Ba2BiNbO6 (No. 123), 5 GPa
functional: LDA
density of states within about 0.2 eV of the Fermi level: 0.137 states/eV per atom

GeSi2O6 (No. 5), +0.8% (001) biaxial strain
functional: PBE
remark: doubtful
hole mass (harmonic mean over directions): 3.528 m_e

KLiTe (No. 129), +1.5% (001) biaxial strain
functional: PBEsol
strain normal to the (001) plane: -1.338 %

PdAu3Cu (P3m1)
functional: PET-OMat-S (machine-learned potential)
volume: 19 Å³/atom

TaNbMo2P4 (No. 38)
functional: PBE
density of states within about 0.2 eV of the Fermi level: 0.479 states/eV per atom

ScInSi2O7 (No. 5)
functional: SevenNet-l3i5 (machine-learned potential)
lowest optical phonon at the zone centre (negative if imaginary): 120.6 cm⁻¹

rocksalt CdTe (No. 225)
functional: PBEsol
volume: 27 Å³/atom
measured: CdTe (F-43m): volume = 34.01 Å³/atom (diffraction)

Bi3SbTe6, 2D sheet, -3% in-plane biaxial strain
functional: HSE06
theoretical smallest direct gap: 1.597 eV

NbO2, 2D sheet, +0.5% in-plane biaxial strain
functional: PBE
density of states within about 0.2 eV of the Fermi level: 0.766 states/eV per atom
energy relative to the unstrained cell: 0.836 meV/atom
mean in-plane stress, positive in tension: 1.370 N/m

MnFe2Ni9 (Cmmm), -1.5% biaxial strain in the (100) plane
functional: PBEsol
volume: 10 Å³/atom

Mg3Li2Au (P-3m1), -0.75% biaxial strain in the (10-10) plane
functional: PBEsol
volume: 18 Å³/atom

LaGd3O6 (P3m1)
functional: RPBE+U
electron effective mass: 0.94 m_e

ZrTiSe4 (P21/m)
functional: HSE06
theoretical band gap: 0.9 eV

BaSrHf2O6 (No. 123), +1.5% shear, axes [110] and [001]
functional: PBE
remark: doubtful: the result may have an error that comes from the set-up or the analysis
electron effective mass: 0.50 m_e

CaPt3O6 (No. 65)
functional: vdW-DF
formation energy: -1.3 eV/atom

cubic PdSe2
functional: SevenNet-0 (machine-learned potential)
volume: 20 Å³/atom
measured: PdSe2 (Pbca): volume = 21.20 Å³/atom (diffraction)

AlTaO4 (No. 36), +1.5% (001) biaxial strain
functional: PBEsol
longest distance from Al to its first shell of neighbours: 1.931 Å
strain normal to the (001) plane: -1.667 %

GaAlWO6 (No. 113)
functional: revPBE
electron effective mass: 0.75 m_e

w-BN (P63mc)
functional: PBEsol
remark: without LO-TO splitting
highest zone-center phonon: 1117 cm-1
measured: BN (hexagonal, AA' stacking, P63/mmc): highest zone-centre phonon = 1367 cm⁻¹ (infrared spectroscopy)

CdHg2Se3 (No. 44)
functional: PBEsol
volume: 29 Å³/atom

Zr2TiVSi4 (Pmm2), at 6 GPa
functional: AM05
volume: 15 Å³/atom

W2MoS4Se2, 2D sheet, -1.5% in-plane biaxial strain
functional: r2SCAN
remark: doubtful
ionization potential: 5.9 eV

HfSiC2 (No. 160)
functional: PBEsol
remark: without LO-TO splitting
highest zone-center phonon: 776 cm-1

AgCu2Sb (No. 166), 4.5 GPa
functional: PBEsol
density of states within about 0.2 eV of the Fermi level: 0.323 states/eV per atom

Ru2PtNi (P2/m), at 3 GPa
functional: r2SCAN
density of states within about 0.2 eV of the Fermi level: 1.441 states/eV per atom
mean Fermi velocity: 3.185 10⁵ m/s

AuSn4 (No. 68)
functional: LDA
volume: 24 Å³/atom
measured: AuSn4 (Aea2): volume = 24.84 Å³/atom (diffraction)

rocksalt TiC
functional: PBEsol
bulk modulus: 268 GPa
measured: bulk modulus = 242 GPa (rock-salt)

Nb2O5 (No. 139)
functional: HSE06@PBE
theoretical smallest direct gap: 2.918 eV
measured: Nb2O5 (orthorhombic, Pbam): band gap = 3.5 eV

Ba2SrHf3O9 (No. 123)
functional: MACE-MPA-0 (machine-learned potential)
volume: 15 Å³/atom

SrPbO3 (No. 140)
functional: MACE-MPA-0 (machine-learned potential)
volume: 15 Å³/atom
measured: SrPbO3 (Pnma): volume = 14.54 Å³/atom (diffraction)

Nb2Se3S, 2D sheet
functional: revPBE
remark: doubtful: it includes the strain energy of another functional's geometry
formation energy: -0.9 eV/atom

SnSi4 (R3m), -1.2% biaxial strain in the (0001) plane
functional: SevenNet-0 (machine-learned potential)
volume: 22 Å³/atom